Calculated properties

ordered Cd0.2Hg0.2Zn0.6S [R3m, #160]
functional: DFT (r2SCAN)
mean atomic volume: 21.9 Å3/atom

CaMn2Te4Tl2 [C2/m, #12]
functional: DFT-PBEsol
mean atomic volume: 30.2 Å3/atom

Mo3S2Te4 [P3m1, #156], pressurized to 4.5 GPa
functional: HSE06+D3(BJ)
mean atomic volume: 20.0 Å3/atom

COSe [R3m], at 2 GPa
functional: PET-OMAD-S+D3(BJ) (machine-learned potential)
mean atomic volume: 18.0 Å3/atom

AsNiO6Pb2 [I4/mmm, #139]
functional: PBE+U
mean atomic volume: 12.1 Å3/atom

CMo2Sn [R3m, #160]
functional: PET-OMat-S (machine-learned potential)
mean atomic volume: 14.9 Å3/atom

Mg3Zn3S2Se4 [P3m1], at 1 GPa
functional: PET-OMat-S+D3(BJ) (machine-learned potential)
mean atomic volume: 22.7 Å3/atom

NaAgZnSnS4 [I-4]
functional: PET-OMAD-S (machine-learned potential)
mean atomic volume: 23.3 Å3/atom

O3Sb2 [P63mc, #186], pressurized to 12 GPa
functional: CHGNet 0.3.0 (machine-learned potential)
mean atomic volume: 12.7 Å3/atom
expt.: O3Sb2 (Fd-3m) at ambient pressure: volume 17.17 Å³/atom (diffraction)

FTeY [P63/mmc, #194], +2.4% [11-20] uniaxial strain
functional: SevenNet-0 (machine-learned potential)
mean atomic volume: 25.1 Å3/atom

AlCuV [P4/nmm, #129]
functional: DFT-PBEsol
mean atomic volume: 13.1 Å3/atom

Cs2MgP2Sn [P-4m2, #115]
functional: PET-OMat-S (machine-learned potential)
mean atomic volume: 45.6 Å3/atom

Mn2Co21B6 [Fm-3m], at 1.5 GPa
functional: PET-OMat-S (machine-learned potential)
mean atomic volume: 9.6 Å3/atom

Co4TaW [P-3m1, #164]
functional: DFT-PBEsol
mean atomic volume: 11.9 Å3/atom

Ni3V4 [P6/mmm, #191]
functional: MACE-MPA-0 (machine-learned potential)
mean atomic volume: 12.2 Å3/atom

FeNb6Sb2 [P-62m, #189]
functional: DFT-PBEsol
mean atomic volume: 17.7 Å3/atom